Calculated properties

PtCoNi14 (Amm2) was studied in optPBE-vdW, where its theoretical E_gap equals 0.0 eV.
Within r2SCAN, Sr2IrRhZn4 (Amm2) (with the lattice vectors of Ca2IrRhZn4) is found to have a theoretical E_gap of 0.0 eV.
Sc2CoAs (Amm2) (+2.4% equibiaxial strain in (010), other strain components zero) was studied in PBEsol+DMFT, where its maximum dynamically screened moment of a d shell in the paramagnetic state equals 0.314 μ_B, its largest equal-time local magnetic moment of any d shell equals 1.464 μ_B and its m*/m_band equals 1.445.
Within HSE06, BaSrRhH5 (Imm2) (-2.4% [100] uniaxial strain) is found to have a strain energy of 1.634 meV atom⁻¹ and a uniaxial stress (+ tensile, − compressive) of -1.305 GPa.
CsPbI3 (Cmcm) was studied in PET-MAD-S 1.6 (machine-learned potential), where its volume equals 47 Å³ per atom. Measurements on CsPbI3 (Pnma) find a volume of 47.46 Å³/atom (295 K, diffraction).
Pb2CdSnTe4 (P-1) was studied in LDA (remark: doubtful: it includes the strain energy of another functional's geometry), where its heat of formation equals -0.3 eV atom⁻¹.
Within HSE06+D3, Bi3SbSe2Te4 (Pm) (biaxial ε_∥ = +2%, (010) plane) is found to have a theoretical minimum direct energy gap of 0.706 eV.
LaCu3O4 (Pm-3n) was studied in PBEsol+DMFT, where its maximum dynamically screened moment of a d shell in the paramagnetic state equals 0.133 μ_B, its largest equal-time local magnetic moment of any d shell equals 0.626 μ_B and its m*/m_band equals 1.285.
β-TiIr (Pm-3m) was studied in PBEsol (remark: doubtful), where its mean Fermi velocity ⟨v_F⟩ equals 2.955 10⁵ m/s.
Within r2SCAN, La2MnZnAs2S2 (P-4m2) (+1% equibiaxial strain in (100), other strain components zero) is found to have a magnetic moment of 0.0 μB per atom.
PuS (Pm-3m) was studied in PBEsol, where its mass per unit volume equals 12.09 g/cm3, its mean NN distance equals 2.910 Å, its a equals 3.360 Å and its average S-site bond length (8 nearest neighbors) equals 2.910 Å. In the lab, PuS (face-centered cubic, Fm-3m) shows a density of 10.6 g/cm³.
Within r2SCAN, Ga2Al2P3Sb (Cm) is found to have a bulk modulus of 78 GPa.
Within r2SCAN, In5As3S3 (Pmm2) is found to have a m_e* of 0.10 mₑ.
TiNbW2C3 (Cm) was studied in mBEEF, where its mean density of states in a window of roughly ±0.2 eV centred on E_F equals 0.281 states/eV per atom.
Within r2SCAN, TlSe-type InGaTe2 (I4/mcm) (-2% biaxial strain in the (100) plane) is found to have a strain energy of 4.441 meV atom⁻¹ and an avg. in-plane stress (+ = tension) of -1.141 GPa.
Within PBEsol+DMFT, Ag7Co3 (C2/m) is found to have a theoretical E_gap of 0.0 eV.